DFT results

chalcopyrite silver gallium sulfide was studied in vdW-DF-cx, where its lattice parameter a equals 5.706 Å and its lattice parameter c equals 10.442 Å. As measured, it has a = 5.755, c = 10.28 Å (chalcopyrite, 298 K).

pyrite-type rhodium diselenide was studied in revPBE, where its site-resolved spin magnetic moment of Rh equals 0.00 Bohr magnetons.

rutile nickel fluoride was studied in PBE0, where its Debye temperature θD equals 466 K. In the lab, it shows a Debye temperature of 459 K (single crystal, from elastic constants).

gillespite (BaFeSi4O10) was studied in vdW-DF3-opt2, where its polycrystalline shear modulus G equals 25.9 GPa, its isotropic Young's modulus equals 70.6 GPa, its isotropic Poisson ratio ν equals 0.363, its C11 equals 144 GPa, its C12 equals 95.1 GPa and its C13 equals 60.5 GPa.